r2SCAN predicts that Zn2In2GaGe (space group P1) (-1.6% biaxial strain in the (001) plane) has an a of 3.997 angstrom, a lattice parameter b of 5.191 angstrom, a c-axis length of 6.349 angstrom, a mass per unit volume of 7.139 g/cm^3, an avg. NN distance r_NN of 2.658 angstrom and a minimum first-shell distance around Ga of 2.642 angstrom.
r2SCAN gives Nb4AlC3 MAX phase an a of 3.141 angstrom, a c-axis length of 24.26 angstrom, a mass per unit volume of 6.961 g/cm^3 and an avg. NN distance r_NN of 2.282 angstrom. In the lab, Nb4AlC3 (P63/mmc) shows a = 3.13, c = 24.12 Å and a density of 6.98 g/cm³.
HSE06+D3 predicts that C6H16CoN10O8 (space group P-1) has an a of 6.062 angstrom, a lattice parameter b of 6.435 angstrom, a c-axis length of 9.442 angstrom, a mass per unit volume of 1.968 g/cm^3, an avg. NN distance r_NN of 1.148 angstrom and a minimum first-shell distance around O of 0.973 angstrom.
r2SCAN predicts that germanium diselenide (GeSe2) (space group P4_12_12) has an a of 6.226 angstrom, a c-axis length of 8.634 angstrom, a mass per unit volume of 4.576 g/cm^3, an avg. NN distance r_NN of 2.354 angstrom, a minimum first-shell distance around Se of 2.354 angstrom and a longest Se bond length in the first coordination shell of 2.403 angstrom. Measurements on GeSe2 (orthorhombic) find a density of 4.345 g/cm³.
r2SCAN predicts that Sr3TiAl2O9 (space group P-3m1) has an a of 5.423 angstrom, a c-axis length of 6.651 angstrom, a mass per unit volume of 4.987 g/cm^3 and an avg. NN distance r_NN of 2.065 angstrom.
r2SCAN predicts that ZrPdSi (space group Pnma) (at 2 GPa) has an a of 6.607 angstrom, a lattice parameter b of 3.885 angstrom, a c-axis length of 7.586 angstrom, a mass per unit volume of 7.700 g/cm^3, an avg. NN distance r_NN of 2.568 angstrom and a minimum first-shell distance around Si of 2.476 angstrom. In experiments on ZrPdSi (Pnma), a = 6.59, b = 3.89, c = 7.57 Å (quoted from experiment, on the paper's own axes).
r2SCAN predicts that Bi3SbS3 (space group P21/m) (+1% biaxial strain in the (100) plane) has an a of 8.794 angstrom, a lattice parameter b of 4.202 angstrom, a c-axis length of 12.12 angstrom, a mass per unit volume of 6.277 g/cm^3, an avg. NN distance r_NN of 2.714 angstrom and a minimum first-shell distance around Sb of 2.962 angstrom.
r2SCAN predicts that BaAu (space group Pnma) has an a of 8.355 angstrom, a lattice parameter b of 4.992 angstrom, a c-axis length of 6.410 angstrom, a mass per unit volume of 8.304 g/cm^3, an avg. NN distance r_NN of 3.263 angstrom and a minimum first-shell distance around Ba of 3.399 angstrom. As measured, it has a = 8.331, b = 4.931, c = 6.393 Å (diffraction, on the paper's own axes).